Computed values

compound & space group & case & functional & volume [Å³ per atom] & experiment \\
\hline
trigonal BTe & P$\bar{3}$m1 & - & r2SCAN+D3(BJ) & 21.1 & - \\
SnCd3Te4 & I-42m & - & PET-OMAD-S (machine-learned potential) & 36.8 & - \\
tetragonal Zn$_{3}$MnTe$_{4}$ & P$\bar{4}$2m & -1.6% biaxial strain in the (110) plane & DFT-HSE06 & 29.3 & - \\
zinc blende ZnTe & - & -1.2% uniaxial strain along [001] & revTPSS & 27.9 & unstrained ZnTe (F-43m): volume 28.22 Å³/atom (diffraction) \\
Sc2HfN3 & Immm & - & r2SCAN+SOC & 11.4 & - \\
rhombohedral CuSiPS & R3m & - & DFT (LDA) & 17.0 & - \\
orthorhombic LuLaSe$_{3}$ & Pnma & - & mBEEF & 27.6 & - \\
orthorhombic CdLi$_{2}$SiSe$_{2}$Te$_{2}$ & Fmm2 & - & SevenNet-0+D3(BJ) (machine-learned potential) & 25.9 & - \\
Ta3NbCo4Ge4 & P-43m & +0.5% uniaxial strain along [110] & MACE-MPA-0+D3(BJ) (machine-learned potential) & 15.3 & - \\
rhombohedral ordered In$_{0.6}$Al$_{0.4}$Sb$_{0.4}$As$_{0.6}$ & R3m & +1% uniaxial strain along [1-100] & DFT-PBEsol & 28.6 & - \\
L12 ZrPt3 & Pm-3m & +1.5% biaxial strain in the (001) plane & DFT-r2SCAN & 16.5 & unstrained ZrPt3 (Pm-3m): volume 15.88 Å³/atom (diffraction) \\
orthorhombic GaZnHfMg & Pmmm & - & DFT-HSE06 & 17.6 & - \\